DFT results

triclinic ordered Hf0.25Zr0.75O2 in #1 by AM05 -> theoretical band gap 3.60 eV
tetragonal ordered Sn0.5Si0.5O2 in #113, under biaxial strain of +0.75% in the (001) plane by HSE06@PBE -> theoretical band gap 3.53 eV
SnGe2O6 in C2 by GGA-PBEsol -> theoretical band gap 2.57 eV
orthorhombic LaSO in #64 by GGA-PBEsol -> theoretical band gap 1.35 eV [expt.: band gap = 2.56 eV (powder, diffuse reflectance)]